{"compound": "copper manganese oxide Cu11Mn13O32", "space_group": "R3", "method": "r2SCAN+U", "largest atomic moment [μB]": 4.19, "magnetisation [T]": 0.57, "lead of parallel spins over the best other order [meV per magnetic atom]": -20}
{"compound": "C5N4", "space_group": "I-43m", "method": "hybrid DFT (HSE06)", "calculated band gap [eV]": 8.15}
{"compound": "calcium indium oxide Ca3In2O6", "space_group": "Pmc21", "system": "(110)-oriented surface", "method": "DFT (r2SCAN)", "surface energy [J/m2]": 1.41}
{"compound": "potassium copper selenide KCuSe2", "space_group": "Pnma", "method": "rev-vdW-DF2", "magnetic moment [μB/atom]": 0.00}
{"compound": "Ti-Cr-Bi compound Ti4CrBi2", "space_group": "I4/mcm", "method": "DFT (r2SCAN)", "magnetic moment [μB/atom]": 0.03}
{"compound": "lanthanum magnesium oxide La2MgO4", "space_group": "Cmce", "method": "HSE06 with spin-orbit coupling where it matters, averaged at 300 K, over all directions", "mean hole mass in HSE06 [mₑ]": 2.66}
{"compound": "CoBe2", "space_group": "Cmcm", "method": "DFT (r2SCAN)", "shear modulus [GPa]": 129, "Young's modulus [GPa]": 313}
{"compound": "Pr-Zr-Ir compound PrZrIr", "space_group": "P4/nmm", "method": "DFT (r2SCAN)", "remark": "4f levels left out", "calculated band gap [eV]": 0.00}
{"compound": "Ga4SnSb2Se", "space_group": "I-42m", "method": "AMSET without the carriers' screening of phonons (r2SCAN's bands fitted to HSE06's, with spin-orbit coupling)", "share of polar phonons in the pure crystal's scattering of holes at 300 K [%]": 85, "ratio of the best axis's peak power factor with holes at 300 K by AMSET to the worst axis's at that doping": 1.1, "peak power factor with holes at 300 K by AMSET along the best axis [μW/(cm K²)]": 18.2, "conductivity with 10¹⁹ holes per cm³ at 300 K by AMSET [S/cm]": 251, "mobility with 10¹⁹ holes per cm³ at 300 K by AMSET [cm²/(V s)]": 156}
{"compound": "Zn2GeS4", "space_group": "I-42m", "system": "temperature: 300", "method": "Boltzmann equation in PBEsol", "mean lattice thermal conductivity at 300 K by the Boltzmann equation in PBEsol [W/(m K)]": 11.31, "lattice thermal conductivity in its worst direction at 300 K by the Boltzmann equation in PBEsol [W/(m K)]": 9.23, "ratio of the best direction's lattice thermal conductivity to the worst's at 300 K by the Boltzmann equation in PBEsol": 1.67, "mean width of the phonons, as a share of their frequency, at 300 K by the Boltzmann equation in PBEsol [%]": 1.27}
{"compound": "CdIn3Sb3Te", "space_group": "R3m", "method": "r2SCAN+rVV10", "formation energy [eV/atom]": -0.24}
{"compound": "Sc3MoN4", "space_group": "P2/c", "method": "DFT (r2SCAN)", "volume [Å³/atom]": 10.9}
{"compound": "wurtz-kesterite Ag2ZnSiS4", "method": "r2SCAN's bands fitted to HSE06's (with spin-orbit coupling)", "band gap of the bands used, in HSE06 with spin-orbit coupling [eV]": 2.95}
{"compound": "bismuth indium tantalum oxide BiInTa2O8", "space_group": "P2/c", "method": "r2SCAN+rVV10", "volume [Å³/atom]": 12.6}
{"compound": "zirconium niobium carbide Zr3NbC4", "space_group": "R-3m", "method": "r2SCAN with the coupling to phonons", "Sommerfeld coefficient γ in r2SCAN, with any correction for spin-orbit coupling [mJ/(mol K²)]": 7.68}
{"compound": "Sc5CCl8", "space_group": "C2/m", "system": "(40-1)-oriented surface", "method": "DFT (r2SCAN)", "surface energy [J/m2]": 0.22}
{"compound": "ordered Cs0.5Li0.5F", "space_group": "C2/c", "method": "r2SCAN+rVV10", "calculated band gap [eV]": 7.46}
{"compound": "Ti-Tc compound Ti3Tc", "space_group": "Immm", "method": "DFT (r2SCAN)", "bulk modulus [GPa]": 148}
{"compound": "Mg2Cd2TeSe3", "space_group": "C2", "method": "HSEsol", "magnetic moment [μB/atom]": 0.00}
{"compound": "SrCaYBiO6", "space_group": "P21", "method": "DFT (r2SCAN)", "formation energy [eV/atom]": -2.66}
{"compound": "LaTeF", "space_group": "P63/mmc", "method": "hybrid DFT (HSE06)", "calculated least direct gap [eV]": 1.64}
{"compound": "magnesium chromium niobium sulfide MgCr2Nb2S8", "space_group": "Imm2", "system": "(121)-oriented surface", "method": "DFT (r2SCAN)", "surface energy [J/m2]": 0.58}
{"compound": "tin iridium selenide SnIrSe", "space_group": "P21/c", "method": "DD-r2SCANH with spin-orbit coupling", "excess of the least direct gap over the band gap by DD-r2SCANH [eV]": 0.25}
{"compound": "Ti2Be2Ga", "space_group": "P4/mbm", "method": "DFT (r2SCAN)", "density [g/cm³]": 4.73, "energy above competing phases [meV/atom]": 13, "cohesive energy [eV/atom]": 4.32, "states at Fermi level [per eV per atom]": 0.41}
{"compound": "titanium cobalt nitride Ti3CoN", "space_group": "Cmcm", "method": "DFT (r2SCAN)", "shear modulus [GPa]": 110, "Young's modulus [GPa]": 275}
{"compound": "CsCl-type PdBe", "system": "(210)-oriented surface", "method": "DFT (r2SCAN)", "work function [eV]": 4.58}
{"compound": "calcium ferrite-type CaAl2O4", "space_group": "Pnma", "method": "DFT (r2SCAN)", "electronic permittivity by r2SCAN": 3.34}
{"compound": "technetium silicide Tc2Si", "space_group": "I4/mmm", "method": "G₀W₀@r2SCAN", "lifetime of electrons at 2 eV by G0W0 [fs]": 7.8, "inelastic mean free path of electrons at 2 eV by G0W0 [nm]": 3.5, "inelastic mean free path of electrons at 5 eV by G0W0 [nm]": 1.7, "lifetime of holes at 2 eV by G0W0 [fs]": 10.6, "inelastic mean free path of holes at 2 eV by G0W0 [nm]": 2.8}
{"compound": "zirconium aluminum nitride Zr5Al3N", "space_group": "P63/mcm", "system": "(10-12)-oriented surface", "method": "DFT (r2SCAN)", "surface energy [J/m2]": 1.86}
{"compound": "ThCr2Si2-type ScCo2Si2", "system": "(103)-oriented surface, no spin", "method": "DFT (r2SCAN)", "surface energy [J/m2]": 2.06}
{"compound": "CuGa2AsS2", "space_group": "I-4m2", "method": "r2SCAN+rVV10", "lattice thermal conductivity in its best direction at 300 K by the Boltzmann equation in r2SCAN [W/(m K)]": 12.95, "rise in the lattice thermal conductivity in r2SCAN with dispersion forces at 300 K with one isotope of each element [%]": 0.83}
{"compound": "rubidium lead oxide Rb2PbO3", "space_group": "Cmc21", "method": "DFT (r2SCAN)", "volume [Å³/atom]": 20.4, "lab value": "volume = 20.34 Å³/atom (diffraction)"}